Formula; Space group; System; Theory; Remark; Volume [Å³/atom]; experiment
indium niobate; P-4m2, tetragonal; -; DFT (PBE); -; 11.6; InNbO4 (P2/c): volume 11.96 Å³/atom (diffraction)
NiAs-type manganese antimonide; P63/mmc, hexagonal; non-spin-polarized; DFT (PBE); -; 17.6; MnSb (P63/mmc): volume 21.26 Å³/atom (diffraction)
tetragonal PbVO3; -; under biaxial strain of +0.75% in the (001) plane; CHGNet 0.3.0 (machine-learned potential); doubtful: it relaxed to a cell whose proportions differ from the given one's by over 8%; 14.8; unstrained PbVO3 (P4mm): volume 13.45 Å³/atom (90 K, diffraction)
TaZn2; Fd-3m, cubic; -; DFT (PBEsol); -; 14.4; -
CaZn2Cu3; Cmmm, orthorhombic; +3% [100] uniaxial strain; DFT (PBEsol); -; 15.6; -
beta-gallium selenide; -; initial structure: P63/mmc; PBE+D3(BJ); -; 24.5; volume 24.24 Å³/atom (diffraction)
L12 Ni3Pt; Pm-3m; -; PET-OMat-S (machine-learned potential); -; 12.1; -
Pr2Fe2Co3Cu2; R-3m, rhombohedral; -; DFT (PBE); -; 15.7; -
α-quartz SiO2; P3221; +2% biaxial strain in the (0001) plane; r2SCAN+D3(BJ)-ATM; -; 12.8; unstrained SiO2 (P3221): volume 12.55 Å³/atom (diffraction)
RuSi2; Fm-3m, cubic; -; SCAN; -; 14.7; -
ordered W0.5Mo0.5N; Pmm2, orthorhombic; -; DFT (PBEsol); -; 10.0; -
W4CoNi; R-3m, rhombohedral; -; EAM (force field); doubtful: it relaxed to a cell whose proportions differ from the given one's by over 8%; 17.0; -
MgZn5P; P4/mmm, tetragonal; -; PET-OMat-S (machine-learned potential); -; 16.9; -
AlB2-type vanadium diboride; -; +1.6% [1-100] uniaxial strain; DFT (r2SCAN); -; 7.9; unstrained VB2 (P6/mmm): volume 7.93 Å³/atom (295 K, diffraction)
vanadium(V) oxide; I4/mmm, tetragonal; -; DFT (PBE); -; 15.5; V2O5 (Pmmn): volume 12.91 Å³/atom (diffraction)
RbCaInP2; P-4m2; -1.2% biaxial strain in the (001) plane; MACE-MPA-0 (machine-learned potential); -; 33.8; -
WReSnSe6; Cm, monoclinic; under biaxial strain of -1% in the (001) plane; PBE+D3(BJ); -; 21.1; -
ordered AlP0.75As0.25; Amm2, orthorhombic; -; GFN1-xTB (tight binding); -; 21.4; -
SnZn2O3; P63mc, hexagonal; -; MACE-MPA-0 (machine-learned potential); -; 14.4; -
GaAlO3; Cm, monoclinic; -; PET-OMAD-S (machine-learned potential); -; 10.0; -
SnGe2O6; C2; -2.4% biaxial strain in the (001) plane; DFT (PBE); -; 15.1; -
Si2P2O; Cmc21; -2% biaxial strain in the (001) plane; PBE+D4; -; 16.8; -
B2 HfRu; -; under biaxial strain of -2% in the (110) plane; DFT (PBEsol); -; 16.1; unstrained HfRu (Pm-3m): volume 16.90 Å³/atom (diffraction)
K3FeCo2F9; P63/mmc, hexagonal; -; PBE+U; -; 14.9; -
K2SrH2Br2; P4/mmm, tetragonal; -; r2SCAN+D3(BJ); -; 31.8; -
AlBNSb; P-6m2, hexagonal; -; vdW-DF-C09; -; 16.5; -
LuCuSn; P63mc; -; MACE-MPA-0 (machine-learned potential); -; 20.8; -
BaSrRuO4; I4mm, tetragonal; -; DFT (PBEsol); -; 14.2; -
CdZn3S4; P3m1; -; DFT (PBE); -; 21.5; -
Ta3Ru5B2; P4/mbm, tetragonal; -2.4% [110] uniaxial strain; DFT (PBE); doubtful: the k-mesh, or the interpolation on it, may be too coarse; 13.3; -
gallium antimonide; -; +0.75% [110] uniaxial strain; DFT (PBE); -; 30.1; -
LiGa3; Pm-3m, cubic; -; r2SCAN+D3(BJ)-ATM; -; 15.7; -